crystal  symmetry  system  method  result  expt.
CrMoN₂  Pmm2  -  PET-OMat-S (machine-learned potential)  shear modulus (Hill average) 148.0 GPa; Young's modulus (Hill average) 389.3 GPa  -
Ni (nickel)  -  -  PBE  elastic Debye temperature 488.4 K  Debye temperature = 440 K (calorimetric, low-temperature limit)
Sr₂Ca₂As₂O  Cmm2  +1% biaxial strain in the (100) plane  PBE0@PBE  theoretical band gap 2.7 eV  -
Zn₂AsI  P3m1  -  LDA  density of states within about 0.2 eV of the Fermi level 0.162 states/eV per atom; mean Fermi velocity 5.261 10⁵ m/s  -
NbBiCl  P3m1  -  rev-vdW-DF2  volume 23 Å³ per atom  -
Ni₂Ge (dinickel germanide)  P6₃/mmc  at 1.5 GPa  PBEsol  volume 11 Å³ per atom  -
YTaO₄ (yttrium tantalate)  P4̄m2  at 3 GPa  PBE  hole mass (harmonic mean over directions) 1.391 m_e  -
BiSbS₃  -  freestanding sheet, +0.8% biaxial strain in its plane  PBEsol  mean distance to the nearest neighbour 2.551 Å; height between the outermost atoms 6.575 Å; shortest distance from S to its first shell of neighbours 2.476 Å; longest distance from S to its first shell of neighbours 2.647 Å  -
InGaN₂  P4̄m2  +4.5% uniaxial strain along [001]  LDA  volume 13 Å³ per atom  -
B2 nickel monoaluminide  Pm3̄m  at 4.5 GPa  MEAM (force field)  volume 12 Å³ per atom  NiAl (Pm-3m) at ambient pressure: volume = 11.96 Å³/atom (diffraction)
Ga₄TeSe₃  P3m1  at 4 GPa  PBEsol+D3(BJ)  hole mass (harmonic mean over directions) 0.144 m_e  -
CuAgBr₂  R3m  -2% uniaxial strain along [0001]  GFN1-xTB (tight binding)  energy relative to the unstrained cell 1.258 meV/atom; uniaxial stress, positive in tension -0.695 GPa  -
Pd₂InSb  Pmn2₁  -  r2SCAN  energy of formation -0.5 eV per atom  -
Hg₂PBr  R3m  +1.5% biaxial strain in the (0001) plane  PBE+D3(BJ)  strain normal to the (0001) plane -0.862 %  -
MnZnNi₄O₈  F4̄3m  -  r2SCAN  largest spin moment on one atom 3.850 μB  -
2H-niobium diselenide  -  +0.5% biaxial strain in the (0001) plane  r2SCAN+D3(BJ)  volume 22 Å³ per atom  unstrained NbSe2 (P63/mmc): volume = 21.44 Å³/atom (diffraction)